DFT results

LDA predicts that SrCd2As2 (P-3m1, #164) (on the lattice of SrCd2Sb2) (remark: without LO-TO splitting) has a top optical phonon of 144 cm⁻¹.
WC predicts that 2H-copper gallium oxide (-1.5% biaxial strain in the (0001) plane) (remark: without LO-TO splitting) has a top optical phonon of 761 cm⁻¹. Experimentally, unstrained CuGaO2 (rhombohedral delafossite, R-3m) has a highest zone-centre phonon of 729 cm⁻¹ (Raman spectroscopy).